In the lab, TiO2 (I41/amd) shows a volume of 11.36 Å³/atom (diffraction). Within GFN1-xTB (tight binding), anatase TiO2 is found to have a volume of 10 Å³ per atom. Within LAK, HfSiC2 (No. 115) (-0.75% (001) biaxial strain) is found to have an energy relative to the unstrained cell of 1.473 meV/atom and a mean in-plane stress, positive in tension of -2.264 GPa. HfNiGe (F-43m) (-2.4% biaxial strain in the (001) plane) was studied in PBEsol, where its computed smallest direct gap equals 1.059 eV. intermetallic Mg2La (No. 227) was studied in PBEsol, where its electron-phonon coupling constant λ equals 0.704 and its electrons' mean free path at 300 K equals 2.737 nm.